DFT results

[DFT-HSE06] Rb2NaIrBr6 (P-3m1, No. 164), (10-10)-oriented surface, film 12.7 angstroms in thickness: surface energy σ = 0.08 J/m2
[HSE06+D3(BJ)] Hf2Pt3Se5Te5 (P1, No. 1), neutral Li at an interstitial site (Li_{i}), vs. pure elements, 30 atoms/cell (remark: doubtful: it includes the strain energy of another functional's geometry): formation enthalpy = -1.19 eV
[HISS] CaNi2P4 (Fddd, No. 70), (010)-oriented surface, film 4.6 angstroms in thickness: WF = 4.19 eV
[PET-OMat-S (machine-learned potential)] dihafnium sulfide (P63/mmc, No. 194), (10-11)-oriented surface, film 8.4 angstroms in thickness: surface energy σ = 1.63 J/m2
[DFT-PBEsol] K2H2Co3V2O10 (C2/m, No. 12), N incorporated on the O sublattice (N_{O}) (site 4 of 4), 1-in-20 replacement: lattice parameter a = 14.94 Å, lattice parameter b = 5.795 Å, lattice parameter c = 5.151 Å, mean dopant–nearest-neighbour distance = 1.752 Å, ΔV_atom/V_atom = -0.234 %
[DFT-HSE06] Ca2MoN3 (P-1), (001) surface, 11.8 Å film: average nearest-neighbor distance = 2.012 Å, film thickness measured between the outermost atomic centers = 10.86 Å, minimum nearest-neighbour distance = 1.763 Å
[DFT-r2SCAN] Sc4Ir2In (R-3m, No. 166), Pt incorporated on the Ir sublattice (PtIr), 1-in-8 replacement: substitution energy E_sub = -0.52 eV
[r²SCAN+rVV10+SOC] Pt10CdSbSi2 (I4/mmm, No. 139): V/N = 15.7 Å³ per atom
[MACE-MPA-0 (machine-learned potential)] Ta3NbNi2Si4 (Cm, No. 8): formation energy per atom = -0.66 eV per atom
[DFT-HSE06] AgGa3Al (P63mc, No. 186) (remark: doubtful): N(E) within ~0.4 eV of E_F = 0.281 states/eV per atom
[DFT-r2SCAN] Ba2SrAg (R3m, No. 160), (11-20)-oriented surface, film 6.8 angstroms in thickness: N(E) within ~0.2 eV of E_F = 1.361 states/eV per atom
[DFT-HSE06] CsCuSe (Cmcm), (100) surface, 8.2 Å film: theoretical band gap E_g = 1.26 eV
[DFT-PBEsol] nickel(II) telluride (I4/m, No. 87), (100)-oriented surface, film 13.6 angstroms in thickness: surface energy σ = 0.72 J/m2
[PET-OMat-S (machine-learned potential)] Rh2Co4Pt (R3m, No. 160), (11-20)-oriented surface, film 6.5 angstroms in thickness: surface energy σ = 2.27 J/m2
[DFT-r2SCAN] PbSnTe2, (11-20)-oriented film, roughly 9 Å in thickness, a {110} face of the cubic parent, outermost tellurium substituted with selenium: ionization potential (IP) = 4.66 eV
[HISS] InGa4As2Sb3 (I-4m2, No. 119), (100)-oriented surface, film 6.4 angstroms in thickness: theoretical band gap E_g = 0.48 eV
[DFT-HSE06] LaYbH2O4 (Pm, No. 6) (remark: 4f levels left out): theoretical band gap E_g = 5.41 eV
[DFT-PBEsol] Si8C7Ge (F-43m, No. 216), neutral native C interstitial (C_{i}), vs. pure elements, 64 atoms/cell: formation enthalpy = 4.30 eV
[DFT-PBEsol] HfTaNi6 (P-6m2, No. 187), neutral Ni vacancy defect (VNi) (site 2 of 2), vs. pure elements, 24 atoms/cell: formation enthalpy = 1.94 eV
[WC] ScPt6Al (P4/mmm, No. 123): N(E) within ~0.4 eV of E_F = 0.566 states/eV per atom
[PET-MAD-S 1.6+D3(BJ) (machine-learned potential)] magnesium molybdate (C2/c, No. 15) (remark: without LO-TO splitting): highest optical phonon frequency at Γ = 913 cm^-1
[MACE-MPA-0 (machine-learned potential)] Zr3Zn3N (Fd-3m, No. 227): formation energy per atom = -0.76 eV per atom
[DFT-HSE06] Dion–Jacobson CsBa2Nb3O10, neutral Ba vacancy defect (VBa), calculated in a cell of 32 atoms: theoretical width of the largest electronic gap close to E_F = 0.827 eV, theoretical E_gap (HOMO-LUMO) = 0.000 eV, cell spin magnetic moment = 2 μB, maximum spin magnetic moment on a single atom = 0.580 μB [experiment: undoped CsBa2Nb3O10 (P4/mmm): band gap 3.25 eV (powder, diffuse reflectance)]
[r²SCAN+D3(BJ)-ATM+SOC] Ti6Ir7Al16 (Fm-3m, No. 225): formation energy per atom = -0.84 eV per atom